Computed values

RaBaSe2 (R-3m), on the lattice of RaSrSe2 | HSE06 | computed smallest direct gap 2.907 eV
tetragonal BiBaRb (No. 129) | DD-r2SCANH | computed smallest direct gap 1.529 eV
monoclinic SiAs, external pressure of 1.5 GPa | DD-PBE0 | computed smallest direct gap 1.231 eV [expt.: SiAs (C2/m) at ambient pressure: band gap = 1.45 eV (powder, diffuse reflectance)]
monoclinic BiAg5F8 (No. 12), at the lattice parameters of Ag5InF8 | PBEsol | computed smallest direct gap 1.292 eV
trigonal Al3In3P5N (No. 156) | HSE06 | computed smallest direct gap 0.442 eV
monoclinic SnCdAg2STe3 (No. 8), -3% axial strain in the [010] direction | evGW0@r2SCAN | computed smallest direct gap 0.541 eV
SnMoS2Se2 (P-6m2) | rSCAN (remark: doubtful: the gap is so narrow that the bands may be crossed or inverted) | computed smallest direct gap 1.170 eV
rhombohedral HgNiF6 (No. 148) | PBEsol+U | computed smallest direct gap 1.531 eV
rhombohedral ordered RbBr0.5I0.5 (No. 166) | HSE06 | computed smallest direct gap 4.761 eV
hexagonal MoN2 (No. 187), ε_biax = +2.25% in the (0001) plane | HSE06 | computed smallest direct gap 1.467 eV
monoclinic Ag2CuC3N3S3 (No. 8), ε_biax = +2.4% in the (001) plane | LDA | computed smallest direct gap 2.023 eV
In4SeS3 (Cm), +1% biaxial strain in the (100) plane, other dimensions held | HSE06+D3(BJ) | computed smallest direct gap 1.328 eV | energy relative to the unstrained cell 1.742 meV/atom | mean in-plane stress, positive in tension 1.055 GPa
tetragonal ordered In0.25Al0.75P (No. 115), external pressure of 2 GPa | WC | computed smallest direct gap 1.427 eV
triclinic ScLu3S8 (No. 1) | HSE06 | computed smallest direct gap 2.964 eV | hole mass (harmonic mean over directions) 0.794 m_e
tetragonal NbCaNO2 (No. 99) | LDA | computed smallest direct gap 1.955 eV
monoclinic TlSbF4 (No. 5), ε_biax = +2% in the (001) plane | HISS | computed smallest direct gap 5.854 eV